Formula	Space group	Case	experiment	Functional	Remark	Result
YSc2InN4	R3m	neutral N vacancy (next to 3 In and 3 Y), 32-atom cell, from the pure elements	-	MACE-MPA-0 (machine-learned potential)	-	formation energy 1.9 eV
monoclinic BiSb3Se2Te4	Pm	sheet, 2 layers	-	PBE+rVV10L	-	electron affinity 4.5 eV
trigonal InGaN2	P3m1	(11-20) surface plane, 5.0 Å film	-	r2SCAN+D4	-	ionization potential 5.5 eV
tetragonal Sr4Hf2ZrNbO12	I4/mmm	-	-	PBE	doubtful	density of states within about 0.4 eV of the Fermi level 0.195 states/eV per atom
monoclinic Pt3S2Se4	C2/m	sheet, 1 layer	-	rev-vdW-DF2	-	electron affinity 4.6 eV
Hg2SSe	Cm	(010) surface, 10.6 Å film	-	PBEsol	-	electron affinity 4.8 eV
monoclinic HfTiS4	Pc	(010) surface plane, 6.2 Å film	-	r²SCAN	doubtful: it includes the strain energy of another functional's geometry	surface energy 0.2 J/m²
tetragonal RbCuTe	P4/nmm	(100) surface plane, 9.4 Å film	-	PBE	-	mean distance to the nearest neighbour 2.858 Å; distance between the film's outermost nuclei 7.641 Å; shortest distance between two atoms 2.600 Å
orthorhombic AgSi4	Fmmm	-	-	vdW-DF-cx	-	density of states at the Fermi level 0.289 states/eV per atom
β-Li3PO4	-	-	Li3PO4 (Pnma): optical gap = 8.37 eV (single crystal, 78 K, optical absorption edge at K = 100 cm-1)	PBE0@PBE	-	calculated widest gap near the Fermi level 8.494 eV; calculated gap between filled and empty levels 8.494 eV
orthorhombic SnGeSi2O8	Immm	-	-	PBEsol	-	volume 9 Å³ per atom
MgHgZn2S4	P3m1	-	-	PBEsol	-	elastic constant C13 46.44 GPa; elastic constant C33 124.9 GPa; elastic constant C44 17.31 GPa; Poisson's ratio (Hill average) 0.352; longitudinal speed of sound in a polycrystal 4.530 km/s; transverse speed of sound in a polycrystal 2.166 km/s